Calculated properties

tetragonal MnBaSb$_2$ (I4/mmm, no. 139), biaxially strained by +2.4% in the (100) plane, cell otherwise fixed / LDA / net magnetization: 0.00 μ_B/atom
SbSBr (Pnma), -1% biaxial strain in the (010) plane / PBE+D3(BJ) (remark: doubtful: the k-points may have missed a band edge, or a crossing of bands) / electron effective mass: 0.38 m0
hexagonal ordered Hg$_{0.5}$Zn$_{0.5}$Se (P6$_3$mc, no. 186), P3m1 ordered phase, 50% dissimilar pairs / PET-OMAD-S+D3(BJ) (machine-learned potential) / mean atomic volume: 24.6 Å³ per atom
tetragonal TlZr (P4/nmm, no. 129) / r²SCAN / electronic density of states near the Fermi level (within about 0.2 eV): 1.036 states/eV per atom / mean magnitude of the group velocity on the Fermi surface: 3.418 10⁵ m/s
cubic Na3SbSe4 (I-43m) / PET-OMAD-S (machine-learned potential) / polycrystalline P-wave velocity: 2.699 km/s / transverse wave speed c$_T$ in a polycrystalline solid: 1.295 km/s / Debye temperature derived from elastic moduli: 147.5 K
orthorhombic SnAgCa$_2$ (Amm2, no. 38), -1.6% [001] uniaxial strain / GGA-PBEsol / mean atomic volume: 26.8 Å³ per atom
trigonal Zn$_6$Sb$_3$BrCl$_2$ (P31m, no. 157) / PBE+D3(BJ) / formation enthalpy: -0.22 eV atom⁻¹
tetragonal NbHfC$_2$ (P4/mmm, no. 123), in the TaNbC$_2$ lattice / GGA-PBE / mean distance to the closest neighbouring atom: 2.237 angstrom / average Hf-site bond length (6 nearest neighbors): 2.239 angstrom
ferroelectric sodium nitrite, +0.8% [001] uniaxial strain / MACE-MPA-0+D3(BJ) (machine-learned potential) (remark: without LO-TO splitting) / ω$_{max}$(Γ): 1324 1/cm [experiment: unstrained NaNO2 (ferroelectric, Imm2): highest zone-centre phonon 1320 cm⁻¹ (298 K, nu1 internal mode, A1; only TO frequencies listed)]
monoclinic SnGeInSb$_3$Te$_8$ (Pm, no. 6) / PET-OMat-S (machine-learned potential) (remark: without LO-TO splitting) / ω$_{max}$(Γ): 150 1/cm
InGaZnO4 (R3m) / SevenNet-l3i5 (machine-learned potential) / lowest ω$_{opt}$(Γ) (< 0 if imaginary): 84.81 1/cm
wurtzite BeTe (P63mc), -0.75% biaxial strain in the (0001) plane / GFN1-xTB (tight binding) / strain energy: 1.623 meV atom⁻¹ / mean biaxial stress (tension positive): -1.654 GPa
monoclinic AlGa$_5$N$_5$Sb (Cm, no. 8) / SevenNet-l3i5 (machine-learned potential) / lowest ω$_{opt}$(Γ) (< 0 if imaginary): 55.44 1/cm
rhombohedral zinc silicon nitride (ZnSiN$_2$) (R3m, no. 160) / GGA-PBE / harmonic average of the effective mass of holes over crystal directions: 0.530 m0
LiBSiO4 (I-4) / r²SCAN / mean atomic volume: 9.4 Å³ per atom [experiment: volume 9.29 Å³/atom (diffraction)]
monoclinic ordered Y$_3$Sc$_{0.5}$In$_{0.5}$N$_4$ (P2/m, no. 10) / PET-OMat-S (machine-learned potential) / bulk modulus: 157 GPa
hexagonal ordered Ge$_{1.5}$Si$_{1.5}$N$_4$ (P$\bar{6}$, no. 174) / RPBE (remark: doubtful: it includes the strain energy of another functional's geometry) / formation enthalpy: -0.30 eV atom⁻¹
monoclinic Cu$_5$Ni (C2/m, no. 12), biaxially strained by -2.25% in the (001) plane, cell otherwise fixed / GGA-PBEsol / calculated electronic band gap: 0.00 eV
rhombohedral GaScO$_3$ (R32, no. 155) / HSEsol / calculated electronic band gap: 5.26 eV
trigonal Bi$_2$Hg$_3$ (P$\bar{3}$m1, no. 164), in the Au$_3$Bi$_2$ lattice / PW91 / electronic density of states near the Fermi level (within about 0.2 eV): 0.407 states/eV per atom
MoSi2-type AlAu$_2$ (I4/mmm, no. 139), -1% [001] uniaxial strain / GGA-PBEsol / a: 3.339 angstrom / c: 8.676 angstrom / ρ: 14.46 g/cm³ / mean distance to the closest neighbouring atom: 2.728 angstrom / distance from aluminum to the closest atom in its first coordination shell: 2.728 angstrom / longest Al bond length in the first coordination shell: 3.339 angstrom
GeSn2C2 (R3m) / rev-vdW-DF2 / electronic density of states near the Fermi level (within about 0.2 eV): 0.281 states/eV per atom
Nb3MoS8 (R3m) / LDA (remark: doubtful) / electronic density of states near the Fermi level (within about 0.4 eV): 0.569 states/eV per atom
trigonal ordered Cd$_{0.5}$Zn$_{0.5}$Te (P3m1, no. 156), -3% [11$\bar{2}$0] uniaxial strain / MACE-MPA-0 (machine-learned potential) / strain energy: 4.116 meV atom⁻¹ / tension-positive uniaxial stress: -1.336 GPa
trigonal ZnMnOS (P3m1, no. 156), -0.75% [0001] uniaxial strain / GGA-PBE / net magnetization: 1.25 μ_B/atom
cubic tin(II) fluoride (SnF$_2$) (Fm$\bar{3}$m, no. 225) / LDA / mean atomic volume: 15.5 Å³ per atom [experiment: SnF2 (P212121): volume 18.11 Å³/atom (diffraction)]
Ruddlesden-Popper strontium orthostannate (I4/mmm, no. 139) / GGA-PBE / ρ: 5.520 g/cm³ / mean distance to the closest neighbouring atom: 2.166 angstrom / a: 4.118 angstrom / c: 12.70 angstrom / average Sr-site bond length (9 nearest neighbors): 2.798 angstrom [experiment: a = 4.052, c = 12.58 Å (K2NiF4 type)]
rocksalt scandium mononitride, +2.4% isotropic strain within the (001) plane / SCAN / strain energy: 14.90 meV atom⁻¹ / mean biaxial stress (tension positive): 9.696 GPa
monoclinic Hf$_2$N$_2$O (C2/c, no. 15) / r²SCAN / mean atomic volume: 12.4 Å³ per atom
orthorhombic NaAs (P2$_1$2$_1$2$_1$, no. 19) / HSE / calculated electronic band gap: 1.18 eV
zincblende silicon carbide, -1.2% [001] uniaxial strain / GGA-PBEsol / calculated electronic band gap: 1.07 eV [experiment: unstrained SiC (3C, F-43m): band gap 2.36 eV (approximate)]
rhombohedral FeNi (R$\bar{3}$m, no. 166) / r²SCAN (remark: doubtful: it includes the strain energy of another functional's geometry) / energy per atom referenced to the C2/m structure: 22.14 meV atom⁻¹